Simulation summary

Q: What does r²SCAN give for KNbO2(SeO4)·H2O(12-2) surface (space group P2_1/c) (remark: perhaps lowered by a distortion)?
A: The surface energy is 0.4 J/m².

Q: What does r²SCAN give for the (21-30) surface of 8H-SiC (space group P63mc)?
A: The surface energy is 3.4 J/m².
Experiment gives SiC (phase not stated) a mean surface energy of 2.8 J/m² (ceramic).

Task: estimate the r²SCAN result for N5 Sc4 Ta1 (space group I4/m).
Answer: volume 11 Å³ per atom

Q: What does TASK give for Be2 Te3 Zn1 (space group Cc)?
A: The calculated excess of the least direct gap over the band gap in TASK is 0.37 eV.

Task: estimate the r²SCAN result for Ta1 Zn2(20-21) surface (space group P6_3/mmc).
Answer: surface energy 2.1 J/m²

Task: estimate the strained cells' levels (r²SCAN, without spin-orbit coupling) result for Cu2 Ge1 S3 Te1 Zn1 (space group Cm).
Answer: electrons' deformation potential 5.6 eV

Q: What does HSE06 give for O4 Se1 Si1 Sm2 (space group Pbcm) (remark: 4f levels left out)?
A: The calculated least direct gap is 3.69 eV.

Task: estimate the r²SCAN+rVV10 result for MgGa2S4 (magnesium gallium sulfide) (space group P-3m1).
Answer: lattice thermal conductivity in r2SCAN with dispersion forces at 300 K in the best direction 25.2 W/(m K)

Task: estimate the r²SCAN result for phenacite-type zinc orthogermanate (gap: own, wavelength: 589, thickness: 500).
Answer: calculated height of the onset of absorption above the band gap 0.07 eV, calculated Kane energy of the transition across the least direct gap 0.00 eV, refractive index at 589 nm 1.89 and birefringence at 589 nm 0.029
Measurements on it find a refractive index of 1.769 (at 589 nm, middle principal value).

Task: estimate the vdW-DF3-opt2 result for Ir3Pt (space group R-3m).
Answer: formation energy 0.0 eV per atom

Task: estimate the r²SCAN+rVV10 result for In2S3 (diindium trisulfide) (space group I4_1md).
Answer: shear modulus 12 GPa and Young's modulus 30 GPa

Task: estimate the r²SCAN result for alpha-anhydrous cadmium sulfate (space group Pmn2_1).
Answer: volume 12 Å³ per atom
As measured, it has a volume of 12.12 Å³/atom (diffraction).

Q: What does r²SCAN, with independent particles give for Fe1 Mn1 Si2 (space group P2_1)?
A: The film's extinction coefficient k at 193 nm is 2.36, the film's refractive index n at 193 nm is 3.03 and the thickness for an optical density of 3 at 193 nm is 42 nm.

Q: What does DD-r²SCANH give for Ba1 Ga1 Nd1 O4 (space group P2_12_12_1) (remark: 4f levels left out)?
A: The calculated band gap is 6.5 eV.

Task: estimate the r²SCAN result for Mg2 Sc2 Ti1 (space group I4/mmm).
Answer: formation energy 0.0 eV per atom

Task: estimate the AMSET without the carriers' screening of phonons (r²SCAN's bands fitted to HSE06's, with spin-orbit coupling) result for Ge1 O3 Ti1 (space group R-3).
Answer: mobility of holes at 600 K by AMSET 19 cm²/(V s), peak power factor with holes at 600 K by AMSET 2.4 μW/(cm K²), Seebeck coefficient with 10¹⁹ holes per cm³ at 600 K by AMSET 263 μV/K, peak figure of merit with holes at 600 K for an assumed lattice 0.13, mobility of holes at 600 K by AMSET along the second-best axis 22 cm²/(V s) and rate at which polar phonons scatter holes in the pure crystal at 600 K 154.8 per ps

Q: What does Boltzmann equation in PET-MAD, on a structure that the potential relaxed and DFT didn't give for Lu1 O2 S1 Y1 (space group P3m1) (temperature: 300)?
A: The mean lattice thermal conductivity at 300 K by the Boltzmann equation in a learned potential is 12.26 W/(m K), the lattice thermal conductivity in its best direction at 300 K by the Boltzmann equation in a learned potential is 13.79 W/(m K), the lattice thermal conductivity in its worst direction at 300 K by the Boltzmann equation in a learned potential is 9.19 W/(m K), the ratio of the best direction's lattice thermal conductivity to the worst's at 300 K by the Boltzmann equation in a learned potential is 1.50, the mean lattice thermal conductivity with one isotope of each element at 300 K by the Boltzmann equation in a learned potential is 12.29 W/(m K) and the mean width of the phonons, as a share of their frequency, at 300 K by the Boltzmann equation in a learned potential is 1.16 %.

Q: What does a learned potential, on a structure that the potential relaxed and DFT didn't give for Ho3 N1 Te3 (space group Pnma)?
A: The volume by a learned potential, on a structure that it relaxed and DFT didn't is 29.51 Å³ per atom, the formation energy by a learned potential, on a structure that it relaxed and DFT didn't is -1.661 eV per atom and the energy above rivals by a learned potential, on a structure that it relaxed and DFT didn't is 60 meV per atom.

Task: estimate the r²SCAN result for Cd5 O1 S4(120) surface (space group I-4).
Answer: ionization potential 6.2 eV

Task: estimate the r²SCAN+rVV10 result for Ca2V2O7 (calcium pyrovanadate) (space group P-1).
Answer: calculated band gap 3.2 eV
Experiment gives it a band gap of 2.67 eV (powder, UV-visible absorption edge).

Q: What does strained cells' levels (r²SCAN, without spin-orbit coupling) give for Cd3Se2S (space group Cc)?
A: The electrons' deformation potential is 4.0 eV.

Q: What does r²SCAN+U give for O4 V2 Zr1 (space group Cmmm)?
A: The shear modulus is 81 GPa and the Young's modulus is 195 GPa.

Task: estimate the r²SCAN result for As2 Co1 Ni1 (space group P-3m1) (remark: the magnetic order is undecided).
Answer: largest atomic moment 0.38 μB, magnetisation 0.00 T, size of the spin polarisation at Fermi level 0.00 % and lead of parallel spins over the best other order -4 meV per magnetic atom

Q: What does HSE06 give for Cd2V2O7 (cadmium pyrovanadate) (space group C2/m)?
A: The calculated least direct gap is 4.35 eV, the density is 4.67 g/cm³ and the energy above competing phases is -43 meV/atom.